ordered Ga0.5Al0.5Sb [R3m] / PET-MAD-S 1.6 (machine-learned potential) / cell volume per atom: 29 A^3/atom
GeN4SiZn2 [P21] / DFT (PBEsol) / cell volume per atom: 11 A^3/atom
B1 magnesia / revTPSS / cell volume per atom: 9 A^3/atom; vs experiment: volume = 9.33 Å³/atom (diffraction)
O4TiV [Cm] / DFT (PBE) / cell volume per atom: 12 A^3/atom
Ag2Al2Cu [Immm] / DFT (PBE) / cell volume per atom: 16 A^3/atom
AlBiO3 [P4mm] / DFT (PBEsol) / cell volume per atom: 12 A^3/atom
TiS2 [P-3m1] / PBE+D3(BJ) / cell volume per atom: 18 A^3/atom; vs experiment: volume = 19.14 Å³/atom (diffraction)
4H-gallium(II) selenide / MACE-MPA-0+D3(BJ) (machine-learned potential) / cell volume per atom: 25 A^3/atom; vs experiment: volume = 24.41 Å³/atom (diffraction)
TaNbSb2 [Imm2] / MACE-MPA-0 (machine-learned potential) / cell volume per atom: 22 A^3/atom
GeSi5 [C2/m] / PET-OMat-S (machine-learned potential) / cell volume per atom: 21 A^3/atom
CdLiPt6 [P4/mmm] / DFT (r2SCAN) / cell volume per atom: 15 A^3/atom
B4Co3Lu2Ru3 [Cmmm] / DFT (PBE) / cell volume per atom: 12 A^3/atom
Ba2O6SnTi [P4/mmm] / DFT (PBEsol) / cell volume per atom: 13 A^3/atom
CGe3Si12 [Pm] / GFN1-xTB (tight binding) / cell volume per atom: 21 A^3/atom
CuPt-ordered Ga2AsSb [R3m] / PET-OMat-S (machine-learned potential) / cell volume per atom: 27 A^3/atom
Ge2InSbTe5 [Cm] / DFT (PBE) / cell volume per atom: 33 A^3/atom